First-principles data

| Compound | Space group | Case | Theory | Volume [Å³/atom] | measured |
|---|---|---|---|---|---|
| K5AuP2 | R-3m, #166 | - | r2SCAN | 30.0 | K5AuP2 (P63/mmc): volume = 32.18 Å³/atom (diffraction) |
| GdCo2Ge2 | I4/mmm | - | r2SCAN | 15.7 | - |
| γ-Ti3O5 | - | - | r2SCAN | 10.6 | volume = 10.68 Å³/atom (300 K, diffraction) |
| Pt2Al3 | P-3m1 | -2% uniaxial strain along [11-20] | PBEsol | 15.7 | - |
| Pu2O2S | P-3m1, #164 | under uniaxial strain of +1.6% in the [0001] direction | MACE-MPA-0 (machine-learned potential) | 17.5 | unstrained Pu2O2S (P-3m1): volume = 18.13 Å³/atom (diffraction) |
| Co6PtPd | P4/mmm | +2.4% uniaxial strain along [110] | PBEsol | 11.8 | - |
| Sc3AlSe3S3 | R3, #146 | - | MACE-MPA-0 (machine-learned potential) | 21.9 | - |
| UPd2Ge2 | I4/mmm | - | MACE-MPA-0 (machine-learned potential) | 18.4 | - |
| ordered Ta0.5Nb0.5 | Pmm2, #25 | - | MS1 | 17.7 | - |
| Sr3SnHf2O9 | P4/mmm | at 1.5 GPa | r2SCAN | 13.6 | - |
| ordered ZnSn0.5Ge0.5N2 | Pmn21, #31 | - | PBEsol | 12.3 | - |
| Ag2AlSbSe4 | Cmme, #67 | - | PET-MAD-S 1.6 (machine-learned potential) | 22.3 | - |
| Cs3AuGe4 | Pmmn | - | LDA | 33.0 | volume = 35.69 Å³/atom (diffraction) |
| Hf4Ru3Zn | P4/mmm, #123 | under 2 GPa pressure | HSE06 | 17.0 | - |
| CsAgPdSe2 | Imm2, #44 | - | MACE-MPA-0 (machine-learned potential) | 31.6 | - |
| TaAs | P63/mmc, #194 | - | r2SCAN | 21.5 | - |
| LaZnGeI | R-3m, #166 | (0001) plane strained biaxially by +1.2% | rev-vdW-DF2 | 29.4 | - |
| Ti2TaC | P63/mmc, #194 | under 5 GPa pressure | r2SCAN+SOC | 13.9 | - |
| FeSbTe | P21/c, #14 | under uniaxial strain of +1.5% in the [100] direction | HSE06 | 20.1 | - |
| Nb5Mo4Fe | P4/mmm | - | SevenNet-l3i5 (machine-learned potential) | 16.6 | - |
| ZrSe3 | P21/m, #11 | (001) plane strained biaxially by +3% | vdW-DF-C09 | 24.5 | unstrained ZrSe3 (P21/m): volume = 23.74 Å³/atom (diffraction) |
| C3I3P3 | R-3c, #167 | under 3 GPa pressure | rVV10 | 24.0 | - |
| C16H6S6 | C2/c, #15 | - | r2SCAN+D3(BJ)-ATM | 12.7 | volume = 12.73 Å³/atom (160 K, diffraction) |
| stannite Cu2HgGeS4 | - | - | r2SCAN | 19.9 | volume = 19.84 Å³/atom (diffraction) |
| PdNiGe2 | P4mm | - | PBEsol | 14.2 | - |
| NiRu3Co2 | Amm2 | - | PBEsol | 11.9 | - |
| Be3HgZn3S7 | R3m | - | HSE06 | 18.2 | - |
| LiAgVF6 | P312, #149 | - | CHGNet 0.3.0 (machine-learned potential) | 13.0 | - |
| HgCdSeTe | P-4m2 | - | r2SCAN | 32.3 | - |
| Ba2Ir3O8 | C2/m | +1.2% biaxial strain in the (001) plane | PBEsol | 15.1 | - |
| PbZrO3 | R-3c, #167 | - | r2SCAN | 14.2 | PbZrO3 (Pbam): volume = 14.27 Å³/atom (100 K, diffraction) |
| CoFe7B4 | Amm2 | at 9 GPa | PBEsol | 8.3 | - |